DFT results

* B2 YRh: r2SCAN cell volume per atom 20 Å³/atom [observed: volume 19.77 Å³/atom (diffraction)]
* 1T-zirconium(IV) selenide (space group P-3m1): PBE0 calculated Eg^dir 2.51 eV [observed: smallest direct gap 1.61 eV]
* wurtzite zinc monoxide (space group P63mc): rev-vdW-DF2 calculated Eg^dir 0.76 eV [observed: band gap 3.2 eV (bulk)]
* NaTl-type lithium aluminide: HSEsol cell volume per atom 16 Å³/atom
* orthorhombic ordered GaSn0.5Ge0.5S3 (space group Fdd2): SCAN cell volume per atom 24 Å³/atom [observed: volume 23.79 Å³/atom (298 K, diffraction)]
* delta′-LiAl3 (space group Pm-3m): AM05 bulk modulus K 70 GPa
* Er-211 (Er-211): revPBE cell volume per atom 14 Å³/atom [observed: volume 13.40 Å³/atom (diffraction)]
* orthorhombic LiMgVO4 (space group Cmcm): r2SCAN+D4 static dielectric constant ε0 9 [observed: static permittivity 9.1 (microwave dielectric measurement)]